Within DFT-r2SCAN, Ti$_{2}$TaWN$_{2}$ (P4mm) is found to have a mean atomic volume of 12.3 Å³/atom.

BaNiRhP2 (I-4m2) was studied in DFT-r2SCAN, where its mean atomic volume equals 19.3 Å³/atom.

Within BEEF-vdW, ordered Ti$_{2}$P$_{0.5}$As$_{0.5}$Bi (P2/m) is found to have a mean atomic volume of 20.1 Å³/atom.

Within PET-OMAD-S (machine-learned potential), NbW5Mo2 (I4/mmm) is found to have a mean atomic volume of 15.8 Å³/atom.

ordered MgZn$_{0.5}$Cd$_{0.5}$PtO$_{4}$ (Imm2) (under uniaxial strain of -0.5% in the [010] direction) was studied in MACE-MPA-0+D3(BJ) (machine-learned potential), where its mean atomic volume equals 11.7 Å³/atom.

Within N12, Sc3InAl2N6 (Pmmm) is found to have a mean atomic volume of 10.4 Å³/atom.

TaNbNi (Ima2) was studied in MACE-MPA-0 (machine-learned potential), where its mean atomic volume equals 15.9 Å³/atom.

Within HSE03, Ta$_{2}$AlC MAX phase is found to have a mean atomic volume of 14.3 Å³/atom.

Experiment gives unstrained KNbO3 (P4mm) a volume of 12.98 Å³/atom (diffraction). tetragonal perovskite KNbO$_{3}$ (under uniaxial strain of -1.5% in the [001] direction) was studied in DFT-PBEsol, where its mean atomic volume equals 12.7 Å³/atom.

Li$_{2}$HfI$_{6}$ (P$\bar{3}$1m) was studied in r2SCAN+D3(BJ), where its mean atomic volume equals 34.1 Å³/atom.

Within DFT-PBEsol, Hf$_{2}$WAg (P4/mmm) is found to have a mean atomic volume of 18.6 Å³/atom.

Within DFT (LDA), AlZrZn$_{2}$ (Amm2) is found to have a mean atomic volume of 16.1 Å³/atom.

ordered Ta$_{0.375}$Nb$_{0.625}$ (P4/mmm) was studied in DFT-r2SCAN, where its mean atomic volume equals 18.0 Å³/atom.

MgMnPt$_{2}$ (Cmmm) was studied in MACE-MPA-0 (machine-learned potential), where its mean atomic volume equals 15.5 Å³/atom.

LiBaP (P$\bar{6}$m2) was studied in AM05, where its mean atomic volume equals 24.8 Å³/atom.

Within SG4, ordered GaAs$_{0.75}$Sb$_{0.25}$ (P3m1) is found to have a mean atomic volume of 24.0 Å³/atom.